Calculated properties

r2SCAN meta-GGA run on PbHfF6 (P21/m, No. 11) finished: magnetization M = 0.00 Bohr magnetons per atom
r2SCAN meta-GGA run on MnRhP (F-43m, No. 216) finished: magnetization M = 1.06 Bohr magnetons per atom; vs lab value: MnRhP (P-62m): saturation moment per atom = 1.067 μB (single crystal, 2 K, SQUID magnetometry)
r2SCAN meta-GGA run on Ni2VO4 (Fd-3m, No. 227) finished: magnetization M = 0.43 Bohr magnetons per atom
r2SCAN+rVV10 run on La3YSe6 (R-3c, No. 167) finished: magnetization M = 0.00 Bohr magnetons per atom
r2SCAN+rVV10 run on CsRbHgCl4 (Ama2) finished: magnetization M = 0.00 Bohr magnetons per atom
DFT (PBE) run on Cs2CoMn2Se4 (C222, No. 21) finished: magnetization M = 0.00 Bohr magnetons per atom
r2SCAN meta-GGA run on Cs3BiF6 (Fm-3m, No. 225) finished: magnetization M = 0.00 Bohr magnetons per atom
r2SCAN meta-GGA run on γ-diindium trisulfide finished: magnetization M = 0.00 Bohr magnetons per atom
DFT (PBE) run on Li2Ca2Te3 (R-3m, No. 166) finished: magnetization M = 0.00 Bohr magnetons per atom
r2SCAN+rVV10 run on CsInBr4 (P4/n, No. 85) finished: magnetization M = 0.00 Bohr magnetons per atom
r2SCAN+D4 run on (POCl3)(P4O9) (R3m, No. 160) finished: magnetization M = 0.00 Bohr magnetons per atom
r2SCAN meta-GGA run on Ni5CuGa2 (R-3m, No. 166) finished: magnetization M = 0.00 Bohr magnetons per atom
r2SCAN+rVV10 run on ordered NiSe1.5S0.5 (R-3, No. 148) finished: magnetization M = 0.00 Bohr magnetons per atom
r2SCAN meta-GGA run on Cs3PdSb (Cmcm, No. 63) finished: magnetization M = 0.00 Bohr magnetons per atom
r2SCAN meta-GGA run on U5C2PS2 (R3m, No. 160) (remark: the magnetic order is undecided) finished: magnetization M = 0.26 Bohr magnetons per atom
r2SCAN+U run on TiVF7 (Imma, No. 74) finished: magnetization M = 0.00 Bohr magnetons per atom
DFT (PBE) run on double perovskite Ba2MgTeO6 finished: magnetization M = 0.00 Bohr magnetons per atom
r2SCAN+rVV10 run on 2H delafossite AuAlO2 finished: magnetization M = 0.00 Bohr magnetons per atom
r2SCAN+U run on Fr2CdNiF6 (R-3m, No. 166) (remark: the magnetic order is undecided) finished: magnetization M = 0.00 Bohr magnetons per atom
r2SCAN+rVV10 run on disodium hexabromoplatinate (Na2PtBr6) (Fm-3m, No. 225) finished: magnetization M = 0.00 Bohr magnetons per atom
r2SCAN+D4 run on C3H6P2O3 (Pmn21, No. 31) finished: magnetization M = 0.00 Bohr magnetons per atom
DFT (PBE) run on La4O4Se3 (Amm2) finished: magnetization M = 0.00 Bohr magnetons per atom
r2SCAN+rVV10 run on marcasite-type manganese diantimonide finished: magnetization M = 0.00 Bohr magnetons per atom
r2SCAN meta-GGA run on VBr2Cl (Fddd, No. 70) finished: magnetization M = 0.00 Bohr magnetons per atom
r2SCAN meta-GGA run on Ba2SrV2O8 (P21/m, No. 11) finished: magnetization M = 0.00 Bohr magnetons per atom
DFT (PBE) run on MoBeSi (P4/nmm) finished: magnetization M = 0.00 Bohr magnetons per atom
r2SCAN+rVV10 run on Pb3EuSe4 (Cmmm, No. 65) (remark: the magnetic order is undecided) finished: magnetization M = 0.87 Bohr magnetons per atom
r2SCAN+U run on MnFe2TiO6 (R3, No. 146) finished: magnetization M = 0.50 Bohr magnetons per atom
r2SCAN meta-GGA run on BaIr (P4/mmm, No. 123) (remark: the magnetic order is undecided) finished: magnetization M = 0.27 Bohr magnetons per atom
r2SCAN meta-GGA run on Hf2TaN2 (R3m, No. 160) finished: magnetization M = 0.00 Bohr magnetons per atom
r2SCAN meta-GGA run on ZrCrH8 (I-4, No. 82) finished: magnetization M = 0.00 Bohr magnetons per atom
r2SCAN+U run on Sr3CoO4 (C2/c, No. 15) (remark: the magnetic order is undecided) finished: magnetization M = 0.38 Bohr magnetons per atom